formula & space group & system & method & remark & result & measured \\
\hline
La1 Pd2 Sc1 & No. 123 & La_Pd×, 32-atom supercell & HSE06 & - & mean density of states in a window of roughly ±0.4 eV centred on EF 0.690 states/eV per atom & - \\
Mn1 Pd8 & No. 139 & - & mBEEF & - & mean density of states in a window of roughly ±0.2 eV centred on EF 0.789 states/eV per atom; spin polarisation of the electronic states near the Fermi level -24.98 %; maximum atom-resolved spin moment 4.190 μB & - \\
O2 Pb1 Zn1 & No. 99 & 2D form, 1-layer-thick film & r2SCAN+rVV10 & - & average nearest-neighbor distance ⟨dNN⟩ 2.135 Å; height difference Δz between the highest and lowest atoms 10.55 Å; cell length a 3.961 Å & - \\
TaMoSe3Te & Pmm2 & neutral Mo-on-Ta antisite (next to 6 Se), 24-atom cell & r2SCAN+rVV10 & doubtful: the cell's symmetry or starting geometry may have kept it from a lower structure & mean density of states in a window of roughly ±0.4 eV centred on EF 0.514 states/eV per atom & - \\
Ba2 Se3(010) slab & No. 2 & film 14.7 angstroms in thickness & optB88-vdW & - & ionization potential (IP) 3.74 eV & - \\
LaRhNiSnSb & Cmme & Ge substituting for Sb, 1 in 6 & r²SCAN & - & cell length a 6.231 Å; lattice parameter b 6.236 Å; lattice parameter c 10.51 Å; average distance from the impurity site to the 5 nearest atoms 2.500 Å; ΔV_atom/V_atom -1.214 % & - \\
Na1 Po1 S1 Se1 & No. 22 & - & PET-MAD-S 1.6 (machine-learned potential) & - & atomic volume 25.5 Å³/atom & - \\
Ru3 Ta4 W1 & No. 139 & Vac_W×, 32-atom simulation cell, with respect to the elemental phases & HSE06 & doubtful: it includes the strain energy of another functional's geometry & formation energy 1.71 eV & - \\
Al3 Ir1(0001) slab & No. 194 & film 3.9 angstroms in thickness & r²SCAN & - & mean density of states in a window of roughly ±0.2 eV centred on EF 1.453 states/eV per atom & - \\
F6 Ge2 Pb1(010) slab & No. 12 & film 10.4 angstroms in thickness & r²SCAN & - & average nearest-neighbor distance ⟨dNN⟩ 1.923 Å; film thickness (nucleus to nucleus) 8.239 Å; minimum interatomic distance 1.844 Å & - \\
Ba2 Ge2 Rh1 Ru1 & No. 115 & - & GGA-PBEsol & doubtful & lattice parameter c 8.294 Å & - \\
Ge1 Hf1 Ta1 & No. 139 & - & MACE-MPA-0 (machine-learned potential) & - & bulk modulus B 162 GPa & - \\
Ca1 Mg1 Pd1 & - & thin film exposing the (100) face, t ≈ 14 Å, outermost Mg atoms replaced with Cd & GGA-PBEsol & - & theoretical bandgap energy 0.00 eV & - \\
Ga1 S1 & No. 166 & Mo_Ga, 1/14 substitution & HSE06+D3(BJ) & doubtful: it includes the strain energy of another functional's geometry & substitutional energy 3.14 eV & - \\
Zr2ZnAl & - & (100) film, about 11 Å thick ({110} on the underlying tetragonal axes) & GGA-PBEsol & - & cell length a 4.270 Å; lattice parameter b 8.015 Å; average nearest-neighbor distance ⟨dNN⟩ 2.885 Å; height difference Δz between the highest and lowest atoms 8.553 Å & - \\
C4 Nb2 Ta2 Ti1 & No. 8 & - & HSE06 & doubtful: it includes the strain energy of another functional's geometry & alloy formation enthalpy from the I4/m parent compounds TiNb4C4 and TiTa4C4 -2.616 meV/atom & - \\
Ba1 Sb2 Sn1 Zn1 & No. 9 & Sn_Zn×, 30-atom simulation cell, with respect to the elemental phases & GGA-PBEsol & - & formation energy 0.64 eV & - \\
Al1 Mn1 Si1(110) slab & No. 107 & film 6.4 angstroms in thickness & rVV10 & - & maximum atom-resolved spin moment 1.849 μB & - \\
Fe2 Mo1 Pt3(110) slab & No. 123 & film 3.8 angstroms in thickness & LDA & - & magnetization M 1.20 μ_B/atom & - \\
Al10 Nb3 Ti3 & No. 65 & - & SOGGA & - & mean density of states in a window of roughly ±0.4 eV centred on EF 0.552 states/eV per atom & - \\
B1 La2 Pd6(0001) slab & No. 166 & film 5.1 angstroms in thickness & HSE06 & - & theoretical bandgap energy 0.00 eV & - \\
S2 Si1 & No. 33 & - & GAM & - & atomic volume 22.6 Å³/atom & S2 Si1 (I-42d): volume = 21.34 Å³/atom (diffraction) \\
Mg2 Rh3 W1 & No. 123 & - & HSE06 & - & mean density of states in a window of roughly ±0.4 eV centred on EF 0.447 states/eV per atom & - \\
L21 TiCu2Al & - & - & HISS & - & theoretical bandgap energy 0.00 eV & - \\